At the DFT (r2SCAN) level, S in P3₂21, No. 154 (remark: without LO-TO splitting) shows a highest-frequency Γ mode without LO–TO splitting of 491 cm-1. Measurements on S (Fddd) find a highest zone-centre phonon of 476.8 cm⁻¹ (vibrational spectroscopy below 20 K).

At the rVV10 level, C4H8I4Sn in P-421c (remark: without LO-TO splitting) shows a highest-frequency Γ mode without LO–TO splitting of 3082 cm-1.

At the SevenNet-l3i5 (machine-learned potential) level, TiTa₃Nb₂Ru₆ in P4mm, No. 99 (remark: without LO-TO splitting) shows a highest-frequency Γ mode without LO–TO splitting of 201 cm-1.

At the DFT (PBEsol) level, YAuPb in P6₃/mmc, No. 194 (remark: without LO-TO splitting) shows a highest-frequency Γ mode without LO–TO splitting of 180 cm-1.

According to SevenNet-l3i5 (machine-learned potential), Pt₃Se₂ in R32, No. 155 (remark: without LO-TO splitting) has a highest-frequency Γ mode without LO–TO splitting of 178 cm-1.

At the rVV10 level, C2H2N6O4 in P21/c (at 2 GPa) (remark: without LO-TO splitting) shows a highest-frequency Γ mode without LO–TO splitting of 3114 cm-1.

At the MACE-MPA-0 (machine-learned potential) level, HgBeP in P63/mmc (remark: without LO-TO splitting) shows a highest-frequency Γ mode without LO–TO splitting of 475 cm-1.

At the optB88-vdW level, NiPbBr6 in R-3 (remark: without LO-TO splitting) shows a highest-frequency Γ mode without LO–TO splitting of 239 cm-1.

According to SevenNet-0 (machine-learned potential), Pt8Al in I4/mmm (remark: without LO-TO splitting) has a highest-frequency Γ mode without LO–TO splitting of 137 cm-1.

At the PET-MAD-S 1.6 (machine-learned potential) level, K₅AgO₂Se in P4/mmm, No. 123 (remark: without LO-TO splitting) shows a highest-frequency Γ mode without LO–TO splitting of 544 cm-1.

According to PET-MAD-S 1.6 (machine-learned potential), Ga₂SbP₂As in Pmm2, No. 25 (remark: without LO-TO splitting) has a highest-frequency Γ mode without LO–TO splitting of 333 cm-1.

According to PET-OMat-S (machine-learned potential), In3Al2P3As2 in Cm (remark: without LO-TO splitting) has a highest-frequency Γ mode without LO–TO splitting of 404 cm-1.